{"compound": "monoclinic Ga3Al2N4P", "space_group": "Cm", "system": "+1% equibiaxial strain in (010)", "method": "DFT (r2SCAN)", "d_max from P to its first coordination shell [angstrom]": 2.290, "relative change in the (010) interplanar spacing [%]": -0.492}
{"compound": "tetragonal Ta2Pd", "space_group": "I4/mmm", "method": "HSE12s", "DOS near E_F (about ±0.2 eV) [states/eV per atom]": 0.804, "⟨v_F⟩ [10⁵ m/s]": 4.231}
{"compound": "Pb4Ge3Si3", "space_group": "Imm2", "method": "DFT (r2SCAN)", "DOS near E_F (about ±0.2 eV) [states/eV per atom]": 0.123}
{"compound": "TaWMo4", "space_group": "Cmmm", "system": "-2% biaxial strain in the (010) plane", "method": "hybrid DFT (HSE06)", "lowest optical-branch frequency at the BZ center (negative for an imaginary mode) [cm⁻¹]": 141.9}
{"compound": "tetragonal Ti3Cu2Zn", "space_group": "P4/mmm", "method": "DFT (LDA)", "DOS near E_F (about ±0.2 eV) [states/eV per atom]": 1.295, "spin polarization ratio near the Fermi energy [%]": -5.77, "largest local spin magnetic moment μ_spin [Bohr magnetons]": 0.505}
{"compound": "Ti4IrAg", "space_group": "P4/mmm", "method": "hybrid DFT (HSE06)", "remark": "without LO-TO splitting", "ω_max(Γ) [cm⁻¹]": 369}
{"compound": "NiCo2Sn2", "space_group": "P3m1", "method": "PET-OMat-S (machine-learned potential)", "bulk modulus [GPa]": 127}
{"compound": "monoclinic MoNi2", "space_group": "C2/c", "method": "r2SCAN+rVV10", "lowest optical-branch frequency at the BZ center (negative for an imaginary mode) [cm⁻¹]": 102.7}
{"compound": "3R-TaS2", "space_group": "R3m", "method": "LAK", "computed E_g [eV]": 0.00}
{"compound": "Ta3VMo2", "space_group": "P4/mmm", "method": "DFT (r2SCAN)", "DOS near E_F (about ±0.2 eV) [states/eV per atom]": 1.035, "direction-averaged Drude plasma frequency [eV]": 6.765, "ab-plane unscreened plasma frequency [eV]": 7.255, "intraband plasma frequency ω_p (E ∥ c) [eV]": 5.657, "direction-averaged resistivity scaling figure of merit (ρ_0λ) [10⁻¹⁶ Ω m²]": 6.340, "basal-plane resistivity scaling figure of merit (ρ_0λ) [10⁻¹⁶ Ω m²]": 5.480}
{"compound": "tetragonal Zn2AsBr", "space_group": "I-42d", "method": "optPBE-vdW", "harmonic average of the effective mass of holes over crystal directions [m₀]": 0.794, "VRH shear modulus G [GPa]": 12.62, "E_Hill [GPa]": 33.81, "elastic tensor component C11 [GPa]": 43.94, "elastic tensor component C12 [GPa]": 29.70}
{"compound": "kotulskite (PdTe)", "space_group": "P63/mmc", "system": "-0.5% equibiaxial strain in (0001)", "method": "PET-OMat-S (machine-learned potential)", "volume [Å3/atom]": 21.9, "experiment": "unstrained PdTe (P63/mmc): volume = 21.17 Å³/atom (diffraction)"}
{"compound": "monoclinic Ba2Sr2AsSbI2", "space_group": "P2/m", "method": "MACE-MPA-0 (machine-learned potential)", "formation enthalpy [eV atom⁻¹]": -1.46}
{"compound": "Ca2RhNiZn", "space_group": "Imm2", "system": "at 6 GPa", "method": "r2SCAN+rVV10", "DOS near E_F (about ±0.2 eV) [states/eV per atom]": 0.390}
{"compound": "tetragonal ordered Mg0.25Hg0.25Zn0.5Te", "space_group": "I-42m", "method": "DFT (r2SCAN)", "static ε_r": 11.8}
{"compound": "RhZr2", "space_group": "I4/mcm", "method": "PET-OMAD-S (machine-learned potential)", "formation enthalpy [eV atom⁻¹]": -0.57}
{"compound": "Cd2HgZn3S6", "space_group": "P3m1", "system": "+2% biaxial strain in the (10-10) plane, other dimensions held", "method": "DFT-PBEsol", "remark": "doubtful", "⟨ε_∞⟩": 7.026, "static refractive index n(0) averaged over directions": 2.651}
{"compound": "cubic BaSrYAsO6", "space_group": "F-43m", "method": "DFT-PBEsol", "remark": "doubtful", "harmonic average of the effective mass of holes over crystal directions [m₀]": 1.348}
{"compound": "tetragonal ordered KMg0.5Zn0.5As", "space_group": "P-4m2", "method": "LMBJ", "computed minimum direct band gap [eV]": 1.721}
{"compound": "tetragonal ordered LiIn0.5Ga0.5O2", "space_group": "I-4", "method": "SCAN+rVV10", "volume [Å3/atom]": 11.6}
{"compound": "orthorhombic Ca2Al2O5", "space_group": "Fmmm", "method": "hybrid DFT (HSE06)", "formation enthalpy [eV atom⁻¹]": -3.10, "experiment": "Ca2Al2O5 (phase not stated): formation enthalpy = -704 kcal/mol, or -3.39 eV/atom (298 K)"}
{"compound": "tetragonal Ba2Cu2CoO2Se2", "space_group": "I4/mmm", "method": "PET-OMat-S (machine-learned potential)", "remark": "doubtful: it relaxed to a cell whose proportions differ from the given one's by over 8%", "elastic tensor component C44 [GPa]": 11.46, "ν_VRH": 0.360, "isotropic aggregate V_P [km s⁻¹]": 3.966, "transverse elastic wave velocity in the polycrystal [km s⁻¹]": 1.857, "Debye temperature from elastic constants [K]": 233.6}
{"compound": "A15 W", "system": "-0.75% equibiaxial strain in (001)", "method": "GFN1-xTB (tight binding)", "volume [Å3/atom]": 17.5, "experiment": "unstrained W (Pm-3n): volume = 16.42 Å³/atom (diffraction)"}
{"compound": "tetragonal MnFe7N2", "space_group": "I4/mmm", "method": "DFT (r2SCAN)", "remark": "doubtful: the cell and its end members may not have kept one structure", "mixing energy relative to Mn4N and Fe4N in the Pm-3m structure [meV per atom]": -13.75}